DFT results

Within r²SCAN, Rh4PdPt2 (R-3m, no. 166) is found to have a magnetization of 0.12 T and a DOS spin polarization at EF of -9 %.

Within r²SCAN+U+rVV10, TlSnVCl6 (P312, no. 149) is found to have a magnetization of 0.088 T.

BaMgF6 (C2/m, no. 12) was studied in r²SCAN, where its magnetization equals 0.20 T.

Within r²SCAN+rVV10, K2CeSnTe4 (P2/m) is found to have a magnetization of 0.037 T and a DOS spin polarization at EF of 55 %.

WCrCoIr (Pmmm, no. 47) was studied in r²SCAN, where its magnetization equals 0.21 T and its DOS spin polarization at EF equals -9 %.

FePt2 (P-62m, no. 189) was studied in r²SCAN, where its magnetization equals 1.08 T and its DOS spin polarization at EF equals -54 %.

Within r²SCAN+U, MgTiMo(PO4)3 (R3c) is found to have a magnetization of 0.16 T.

Within r²SCAN, Ba8Pt2Ag3 (C2/m, no. 12) is found to have a magnetization of 0.014 T and a DOS spin polarization at EF of 24 %.

Ni2FeO2(BO3) (Pbam, no. 55) was studied in r²SCAN+U, where its magnetization equals 0.41 T.

La2FePdO6 (C2/m, no. 12) was studied in r²SCAN+U, where its magnetization equals 0.37 T.

ZnPt2RhO6 (Cmmm, no. 65) was studied in r²SCAN, where its magnetization equals 0.039 T and its DOS spin polarization at EF equals -88 %.

InCrAsO6 (P4_2nm, no. 102) was studied in r²SCAN+U, where its magnetization equals 0.25 T.

RbBeTiS3 (Cmcm) was studied in r²SCAN, where its magnetization equals 0.091 T and its DOS spin polarization at EF equals 100 %.

Mn4ZnC2P (P-6m2, no. 187) was studied in r²SCAN, where its magnetization equals 0.094 T and its DOS spin polarization at EF equals 35 %.

Within r²SCAN, La2CoIn (P4/mmm, no. 123) is found to have a magnetization of 0.093 T and a DOS spin polarization at EF of -7 %.

GaCrTiO6 (P4_2nm, no. 102) was studied in r²SCAN+U, where its magnetization equals 0.13 T.

Within r²SCAN, Sr21In8Pb7 (Fm-3m, no. 225) is found to have a magnetization of 0.009 T and a DOS spin polarization at EF of -29 %.

Within r²SCAN+U, K3MnO4 (P2_13, no. 198) is found to have a magnetization of 0.17 T.

TaRuRhIn (F-43m, no. 216) was studied in r²SCAN, where its magnetization equals 0.17 T and its DOS spin polarization at EF equals 49 %.

Within r²SCAN, EuMgH4 (Cmc21) is found to have a magnetization of 1.16 T.

Within r²SCAN, Fe6Pd12Pt (R-3, no. 148) is found to have a magnetization of 1.02 T and a DOS spin polarization at EF of -60 %.

Ca3Y2Sb3O14 (C2/m, no. 12) was studied in r²SCAN, where its magnetization equals 0.041 T and its DOS spin polarization at EF equals -96 %.

Within r²SCAN, Ba2CePaO6 (Fm-3m) is found to have a magnetization of 0.064 T.

Within r²SCAN, La5Ge4 (Pnma, no. 62) is found to have a magnetization of 0.040 T and a DOS spin polarization at EF of 16 %.

GdAuZn2 (Cmcm, no. 63) was studied in r²SCAN, where its magnetization equals 1.17 T and its DOS spin polarization at EF equals 6 %.

Within r²SCAN, YSc2ZnC (P4/mmm, no. 123) is found to have a magnetization of 0.073 T and a DOS spin polarization at EF of -5 %.

La3ScMg4 (P4/mmm) was studied in r²SCAN, where its magnetization equals 0.028 T and its DOS spin polarization at EF equals 9 %.

CsTl2U3Se8 (Cm, no. 8) was studied in r²SCAN+rVV10, where its magnetization equals 0.12 T and its DOS spin polarization at EF equals 100 %.

EuZn2Sb2 (P-3m1, no. 164) was studied in r²SCAN+rVV10, where its magnetization equals 0.63 T and its DOS spin polarization at EF equals 80 %. Measurements on EuZn2Sb2 (P-3m1) find a saturation moment per atom of 1.44 μB (trigonal CaAl2Si2-type, single crystal, in a saturating field, 2 K, SQUID magnetometry).

Within r²SCAN, ScMgB (R-3m, no. 166) is found to have a magnetization of 0.085 T and a DOS spin polarization at EF of 3 %.

Within r²SCAN+U, NaCa3MgFeSi4O14 (P1, no. 1) is found to have a magnetization of 0.19 T.

Within r²SCAN+U, brackebuschite (Pb2MnV2O8(OH)) is found to have a magnetization of 0.24 T.